## MgNiO3 in R-3, (0001) face, slab thickness = 9.0 Å
GW (G₀W₀@r2SCAN) results
calculated direct band gap: 3.469 eV

## In3Ga2As3Sb2 in Imm2, (010) face, slab thickness = 8.7 Å
HSE06 results
calculated direct band gap: 0.945 eV

## W4MoS6Te4 in Cm
HSE06+D3(BJ) results
calculated direct band gap: 1.712 eV
reciprocal of the direction-averaged inverse hole effective mass: 0.922 m₀

## MgLa2HfO6 in R-3, (11-20) surface, 8.6 Å film
BEEF-vdW results
calculated direct band gap: 3.508 eV

## BaMgBiH in P4/nmm
HSE06 results
calculated direct band gap: 1.579 eV

## ZrSe2 (zirconium(IV) selenide) in R-3m
TASK results
calculated direct band gap: 1.831 eV
lab value: ZrSe2 (P-3m1): smallest direct gap 1.61 eV

## In3NSb2 in I-4m2, (100) face, slab thickness = 6.3 Å
HISS+SOC results
remark: doubtful: the k-points may have missed a band edge, or a crossing of bands
calculated direct band gap: 0.271 eV

## Cd2SeTe in Pmn21, (100) face, slab thickness = 8.9 Å
TPSS results
calculated direct band gap: 1.569 eV

## LaCu2InO4 in P-3m1, (11-20) face, slab thickness = 5.4 Å
HSE12s+SOC results
calculated direct band gap: 1.886 eV

## CsGaP in Immm, (100) surface, 3.8 Å film
PBEsol results
calculated direct band gap: 1.484 eV

## ScSeCl in Pmmn, sheet, 1 layer
evGW0@r2SCAN results
calculated direct band gap: 4.129 eV

## LaAuO in P4/nmm, (101) surface, 7.0 Å film
r²SCAN results
calculated direct band gap: 1.262 eV

## MgAg2GeSe4 in I-4, (100) face, slab thickness = 11.9 Å
PBEsol results
calculated direct band gap: 1.092 eV

## Cs2SbOF5 in I4mm, (100) surface, 12.6 Å film
HISS results
calculated direct band gap: 5.977 eV

## Pb5S3SeTe in Imm2
HSE06 results
calculated direct band gap: 0.678 eV
reciprocal of the direction-averaged inverse hole effective mass: 0.131 m₀

## α-cristobalite silicon(IV) oxide
N12-SX results
calculated direct band gap: 7.659 eV
lab value: SiO2 (P42/mnm): optical gap 8.75 eV (single crystal, 290 K, optical absorption threshold)

## VNICl3 in P-1
HISS results
calculated direct band gap: 3.059 eV

## Ba2Se3 in P-1, (010) face, slab thickness = 19.6 Å
PBEsol+D3(BJ) results
calculated direct band gap: 1.535 eV

## CsBH4 in F-43m, (001) surface, 10.8 Å film
HSE06 results
calculated direct band gap: 6.644 eV

## KRhSe2 in P-3m1, (10-10) face, slab thickness = 9.9 Å
HISS+SOC results
calculated direct band gap: 1.666 eV

## MgBeSe2 in P3m1, (11-20) face, slab thickness = 7.8 Å
PBE0@PBE results
calculated direct band gap: 4.708 eV

## Sr3CoC3N3 in P63/m, (0001) surface, 8.0 Å film
PBEsol results
calculated direct band gap: 0.592 eV

## SrZnO2 in Pna21, (100) surface, 9.4 Å film
vdW-DF-cx results
calculated direct band gap: 2.098 eV
lab value: SrZnO2 (Pnma): band gap 3.95 eV (nanostructure, optical absorption edge)

## Li3AcBi2 in P-3m1
HSE06 results
calculated direct band gap: 1.155 eV
reciprocal of the direction-averaged inverse hole effective mass: 0.203 m₀